Simulation summary

Formula & Case & Method & Atomic volume [Å3/atom] & lab value \\
\hline
4H-silicon carbide & started as P63mc (form 1) & non-SCC DFTB (tight binding) & 10.5 & SiC (R3m): volume = 10.36 Å³/atom (diffraction) \\
hexagonal copper(II) selenide & -2% uniaxial strain along [0001] & PBEsol & 19.3 & unstrained CuSe (P63/mmc): volume = 19.31 Å³/atom (diffraction) \\